Calculated properties

Compound; System; experiment; Functional; Remark; top zone-centre optical mode [cm⁻¹]
orthorhombic MgSiN2; biaxially strained by +2.25% in the (100) plane; unstrained MgSiN2 (wurtzite-derived orthorhombic, Pna21): highest zone-centre phonon = 1026 cm⁻¹ (powder, Raman); r2SCAN+D4; without LO-TO splitting; 937